First-principles data

## MnSnSe4 in P2/m, ↑↓↑↓ spin order
rVV10 results
mean distance to the nearest neighbour: 2.570 Å

## FeIr3 in Pm-3m, same cell size and shape as UIr3
r2SCAN results
elastic Debye temperature: 291.6 K

## MgSn2Se3 in C2/c
vdW-DF-cx results
computed band gap: 0.24 eV

## MgCd3Te4 in I-42m, +0.75% (110) biaxial strain
r2SCAN results
mean electron mass: 0.12 electron masses

## La2AlLuO6 in Pm, +1% uniaxial strain along [001]
PBEsol results
lattice constant a: 5.833 Å
lattice constant b: 3.835 Å
lattice constant c: 7.794 Å
density: 5.864 g/cm³
mean distance to the nearest neighbour: 2.019 Å
shortest distance from O to its first shell of neighbours: 1.769 Å

## Cs2ZnSi in Cmcm, -3% biaxial strain in the (001) plane
HSE06 results
lattice constant a: 11.30 Å
lattice constant b: 7.760 Å
lattice constant c: 6.855 Å
density: 3.968 g/cm³
mean distance to the nearest neighbour: 3.052 Å
shortest distance from Cs to its first shell of neighbours: 3.738 Å

## γ-N
HSE06+D3(BJ) results
computed band gap: 8.90 eV
experiment: N2 (Pa-3): optical gap 8.5 eV (film, 6 K, VUV absorption)

## HgAl2O4 in P-42m
QSGW results
computed band gap: 4.74 eV

## MgTlAlTe4 in I-4
rVV10 results
volume: 35.1 Å³ per atom

## MgCd5ZnTe7 in R3m, +2% uniaxial strain along [11-20], other dimensions held
r2SCAN results
mean electron mass: 0.11 electron masses

## YWN3 in C2/m
HSE06 results
volume: 14.3 Å³ per atom

## Ba2LaTaO6 in R-3, -0.5% (11-20) biaxial strain
v2-sregTM results
remark: doubtful: the cells may differ in a second way, such as a distortion that only some of them made, so their differences needn't come from the stated change
computed band gap: 3.76 eV